a photodiode's simulation (drift-diffusion, with HSE06's gap and AMSET on r2SCAN's bands) predicts that Li$_2$AgPS$_4$ (space group Pmn2$_1$) has a PD bandwidth of 0.93 GHz, a bandwidth × quantum efficiency of 0.93 GHz, a photodiode saturation current density of 39.6 A/cm² and a photodiode quantum efficiency (QE) at 193 nm of 100 %. r2SCAN+rVV10 predicts that BiAlTeO$_6$ (space group P-31c) has a bulk modulus of 159 GPa. r²SCAN gives Mg$_4$NiIn (space group Immm) a volumetric mass density of 3.72 g cm⁻³, a ΔE vs. competing phases of -4 meV per atom, an E$_{coh}$ of 2.45 eV/atom and a DOS at E$_F$ of 0.29 per eV per atom. r2SCAN, with independent particles predicts that TiAu$_2$ (space group I4/mmm) has a 365 nm k value of the film of 1.63 and an index of refraction of the film at 365 nm of 3.34. r²SCAN predicts that U$_2$Co$_2$In (space group P4/mbm) has a ΔE$_f$ of -0.1 eV/atom. Boltzmann equation in r2SCAN+U predicts that LaMoO$_3$ (space group Pnma) (temperature: 300, grain: 50) (remark: without scattering by spins) has a Tr(κ$_{ph}$)/3 at 300 K from the phonon Boltzmann equation at the r2SCAN+U level of 5.23 W/m·K, a lattice thermal conductivity along the least conductive direction at 300 K (BTE, r2SCAN+U) of 5.02 W/m·K, a ratio of κ$_{ph}$ along the most conductive direction to that along the least conductive (300 K, Boltzmann equation, r²SCAN+U) of 1.07 and a r2SCAN+U direction-averaged lattice thermal conductivity κ$_L$ for 50 nm grains at 300 K of 3.0 W/m·K. r2SCAN+rVV10 predicts that wurtzite-stannite copper cadmium germanium sulfide (space group Pmn2$_1$) has a shear modulus G of 29 GPa and an elastic modulus of 78 GPa. r²SCAN predicts that Cu3Ge (space group Pm-3m) has a bulk modulus of 144 GPa. r2SCAN+rVV10 gives a Sr$_2$PBr(0001) slab (space group R-3m) (remark: may be polar) a surface formation energy of 0.9 J/m2. phonons at Γ and the response to a field (r2SCAN+rVV10) gives chalcopyrite copper aluminium ditelluride a static permittivity entered in the AMSET transport calculation of 10.1 and an effective POP energy of 36 meV. r2SCAN with the coupling to phonons predicts that Nb$_3$GaC (space group Cmcm) has a linear specific heat coefficient at the r2SCAN level of 8.18 mJ/(mol K²). HSE06, intrinsic part, bands filled at 300 K predicts that Hf$_3$Si$_2$ (space group P4/mbm) has an intrinsic spin Hall conductivity calculated with HSE06 of -312 ħ/e S/cm and a HSE06 spin Hall conductivity with spin polarization parallel to the spin current of 29 ħ/e S/cm. r²SCAN gives ZrMn$_6$Si$_6$ (space group P6/mmm) a ΔE$_f$ of -0.4 eV/atom. HSE06+D3 predicts that Nd3GaO6 (space group Cmc21) has a V/N of 15 A^3/atom. In the lab, Nd3GaO6 (Cmc21) shows a volume of 14.77 Å³/atom (diffraction). HSE predicts that Zn$_2$SeS (space group P3m1) (temperature: 300) has a c-axis κ$_l$ at T = 300 K obtained by solving the BTE at the HSE06 level of 16.56 W/m·K. r²SCAN gives 1:2 ordered perovskite barium magnesium tantalum oxide a ΔE$_f$ of -3.3 eV/atom. r2SCAN+U gives cubic hafnium vanadate (space group Pa-3) a calculated E$_g$^dir of 3.11 eV. G0W0@r2SCAN predicts that Mg$_2$B (space group P-3m1) has an inelastic lifetime τ of 2 eV electrons in the G0W0 approximation of 7.7 fs, an electron IMFP at 2 eV (G0W0) of 8.4 nm, an electron IMFP at 5 eV (G0W0) of 1.9 nm, a G0W0 hole lifetime at 2 eV of 6.7 fs and a hole λ$_{inel}$ (2 eV, G₀W₀) of 6.1 nm. vdW-DF3-opt2 predicts that 1T'-TaTe2 (space group C2/m) has a net magnetization of 0.0 μB per atom. an optimally tuned hybrid predicts that calcite calcium carbonate (space group R-3c) has a calculated band gap of 9.3 eV. r²SCAN gives KCu4S3 (space group P4/mmm) a shear modulus G of 21 GPa and an elastic modulus of 57 GPa. r2SCAN, from the optical spectrum predicts that Ni$_7$GaAs$_2$ (space group I4/mmm) has a plasma frequency ω$_p$ of the free electrons of 4.18 eV. r²SCAN gives a Ho$_2$Ni$_5$B$_4$(001) slab (space group C2/m) (non-spin-polarized) a surface formation energy of 1.8 J/m2. r2SCAN+U gives Ga$_4$V$_2$O$_9$ (space group P-3c1) a mean free path at which the normalized cumulative κ$_{ph}$ reaches 0.5 at 300 K in r²SCAN+U BTE calculations of 22.0 nm and a four-phonon contribution to the total scattering rate of heat-carrying phonons at 300 K (BTE, r2SCAN+U) of 5.1 %.